First-principles data

| Crystal | Symmetry | Case | Method | Calculated maximum gap around the Fermi energy [eV] | Calculated energy of the lowest unoccupied state relative to the highest occupied state [eV] | experimental value |
|---|---|---|---|---|---|---|
| GeSiS2Se2 | P1 | point defect Te_Se, site fraction 1/12 | HSE06@PBE | 2.320 | 2.320 | - |
| Cd2HgZnS4 | P3m1 | - | PBE | 0.738 | 0.738 | - |
| Mg2SSe | P-4m2 | neutral point defect S_i, 32-atom host supercell | r²SCANh+D4 | 3.685 | 3.685 | - |
| MgZn2O3 | Cm | - | r²SCAN+rVV10 | 1.931 | 1.931 | MgZn2O3 (alloy, P63mc): band gap = 3.99 eV (film, optical transmission) |